Calculated properties

Within DFT (PBE), cubic Fe2MnSi (space group Fm-3m, cubic) is found to have a lattice parameter a of 5.590 Å. In experiments on Fe2MnSi (Fm-3m), a = 5.671 Å (experiment).

cubic BaZrO3 was studied in optB86b-vdW (remark: the highest polar mode's), where its long-wavelength transverse optical (TO) phonon frequency equals 502 1/cm.

monoclinic CoP2 (space group P21/c, monoclinic) was studied in OFR2, where its calculated bandgap equals 0.55 eV. Measurements on CoP2 (P21/c) find a band gap of 0.34 eV (powder, temperature dependence of resistivity).

Within vdW-DF-cx, rhombohedral Ca2N (space group R-3m, rhombohedral) is found to have a shear modulus of a randomly oriented polycrystal of 16.7 GPa, a Young's modulus of a randomly oriented polycrystal of 43.4 GPa, an isotropic transverse contraction ratio of 0.302, a stiffness matrix element C11 of 105 GPa, a stiffness matrix element C12 of 28.8 GPa and a stiffness matrix element C13 of 6.2 GPa.

fluorite-type SrF2 was studied in DFT (PBEsol) (remark: without LO-TO splitting), where its maximum zone-center phonon frequency (no LO-TO splitting) equals 283 1/cm. When it is measured, the highest zone-centre phonon is 383 cm⁻¹ (fluorite, 300 K).

Within r2SCAN+rVV10, trigonal Pt2Al3 (space group P-3m1, trigonal) is found to have a lattice parameter a of 4.201 Å and a c-axis length of 5.179 Å. In experiments on Pt2Al3 (P-3m1), a = 4.207, c = 5.173 Å (Ni2Al3 type, powder XRD with LaB6 standard).

Within DFT (LDA), orthorhombic RbCu2VS4 (space group Ama2, orthorhombic) is found to have an average volume per atom of 20.7 Å³/atom. Experiment gives it a volume of 22.71 Å³/atom (293 K, diffraction).

orthorhombic Cs2CuNbSe4 (space group Fddd, orthorhombic) was studied in BLYP, where its average volume per atom equals 39.1 Å³/atom. In experiments on it, the volume is 33.39 Å³/atom (293 K, diffraction).

Within PBE+D3, rutile ZnF2 (space group P42/mnm, tetragonal) (remark: the highest of several in any direction) is found to have an ωLO(Γ) of 480 1/cm.

barringerite (Fe2P) was studied in r2SCAN+D3, where its average volume per atom equals 10.8 Å³/atom. In experiments on Fe2P (P-62m), the volume is 10.77 Å³/atom (diffraction).

Within DD-r2SCANH with spin-orbit coupling, cubic double perovskite Ba2ZnWO6 (based on the r2SCAN crystal structure) is found to have a calculated bandgap of 5.20 eV.

orthorhombic LuFeO3 (space group Pnma, orthorhombic) was studied in DFT (PBE), where its calculated bandgap equals 0.58 eV. As measured, it has an optical gap of 2.06 eV (taking the gap as direct, at an unstated temperature, from a Tauc plot of absorbance, on a powder).

ilmenite (FeTiO3) was studied in r2SCAN+rVV10, where its average volume per atom equals 10.2 Å³/atom. Experiment gives it a volume of 10.53 Å³/atom (diffraction).

orthorhombic RbY(TeO3)2 (space group Pnma, orthorhombic) (based on the r2SCAN crystal structure) was studied in G0W0 from HSE06, where its calculated min. direct gap equals 5.68 eV.

cubic IrSn2 (space group Fm-3m, cubic) was studied in revPBE, where its lattice parameter a equals 6.465 Å. As measured, it has a = 6.34 Å (cF12).

orthorhombic Pb4V2O4(Se2O5)(SeO3)4 (space group Fdd2, orthorhombic) was studied in r2SCAN, corrected for spin-orbit coupling, where its E_form equals -1.31 eV/atom.